GW (G0W0 from r2SCAN) run on C5FeO5 (C2/c), biaxially strained by -2% in the (001) plane finished: calculated E_gap = 6.32 eV
DFT-HSE06 run on TiTa2Si2C5 (P3m1), P3m1 atomic arrangement with 10% mixed pairs finished: electronic density of states near the Fermi level (within about 0.4 eV) = 0.186 states/eV per atom
HSE06+D3(BJ) run on TiTeSe2 (Pm), uniaxial strain ε = +3.6% along [100] finished: calculated E_gap = 0.00 eV
DFT-HSE06 run on Sc3BN4 (Imm2) finished: calculated smallest direct gap = 2.866 eV
DFT-HSE06 run on Zr3CuN (Cmcm) finished: calculated E_gap = 0.00 eV
MACE-MPA-0 (machine-learned potential) run on Al3AgNiPtZr3 (P-62m) finished: formation energy from the elements = -0.65 eV/atom
rev-vdW-DF2 run on silicon diselenide (SiSe2) (Ibam), uniaxial strain ε = +1.5% along [100] (remark: doubtful: it relaxed to a cell whose proportions differ from the given one's by over 8%) finished: atomic volume = 27.7 Å³/atom; vs lab value: unstrained SiSe2 (Ibam): volume = 28.25 Å³/atom (diffraction)
SevenNet-l3i5 (machine-learned potential) run on Cd-Au-Zn compound Cd2AuZn3 (R-3m), biaxially strained by +2% in the (0001) plane finished: strain energy E_s = 1.987 meV/atom, average in-plane normal stress (+ tensile, − compressive) = 0.879 GPa
PBEsol+D3(BJ) run on KLiTlBi (R3m) (remark: doubtful: it relaxed to a cell whose proportions differ from the given one's by over 8%) finished: formation energy from the elements = -0.34 eV/atom
OFR2 run on Ti2NbVSi4 (titanium niobium vanadium silicide) (Pmmm) finished: formation energy from the elements = -0.41 eV/atom
DFT-r2SCAN run on Mo-Rh-Cu compound Mo3Rh2Cu3 (R32) finished: bulk modulus B_0 = 219 GPa
PET-OMAD-S (machine-learned potential) run on Y3PSb2 (P-3m1), biaxially strained by +1.5% in the (0001) plane finished: strain energy E_s = 3.761 meV/atom, average in-plane normal stress (+ tensile, − compressive) = 1.515 GPa
rVV10 run on Pb4H6Cl10Si4 (P-1), at 4.5 GPa finished: lowest optical-branch frequency at the BZ center (negative for an imaginary mode) = 24.42 1/cm
TM run on BaBiAlS4 (C2/m) (remark: doubtful: it includes the strain energy of another functional's geometry) finished: formation energy from the elements = -1.16 eV/atom
DFT-r2SCAN run on Ti3SiB (Cmcm) finished: Debye characteristic temperature from elastic data = 557.5 K
DFT-r2SCAN run on NdCuSi (P4/nmm) finished: net spin moment = 1.08 Bohr magnetons per atom
DFT-r2SCAN run on In3SiCP2N (Pm) finished: ⟨d⟩ from the In site to its 2 NNs = 2.197 Å
DFT-PBEsol run on Sr3Cr2N8 (strontium chromium nitride) (R-3m) finished: net spin moment = 0.41 Bohr magnetons per atom
DFT-HSE06 run on yttrium bismuthide (YBi) (Pm-3m) finished: calculated E_gap = 0.00 eV; vs lab value: YBi (Fm-3m): band gap = 0 eV (metallic, no gap)
LDA (VWN) run on NiCo5Ge3 (nickel cobalt germanide) (P63/mcm) finished: calculated E_gap = 0.00 eV
DFT-HSE06 run on scandium(III) selenide (Sc2Se3) (Fddd), uniaxial strain ε = +3% along [001] finished: calculated E_gap = 1.42 eV; vs lab value: unstrained Sc2Se3 (Fddd): band gap = 2.13 eV
DFT-r2SCAN run on Sr4TiCoO8 (Cmmm) finished: formation energy from the elements = -2.87 eV/atom
DFT-r2SCAN run on ordered Sn0.5Si0.375Ge0.125 (P3m1), +1.5% (0001) biaxial strain, out-of-plane dimension fixed finished: strain energy E_s = 5.654 meV/atom, average in-plane normal stress (+ tensile, − compressive) = 2.210 GPa
GW (G0W0 from PBEsol) run on silver cyanide (AgCN) (R3m), biaxially strained by +1% in the (11-20) plane finished: calculated smallest direct gap = 6.082 eV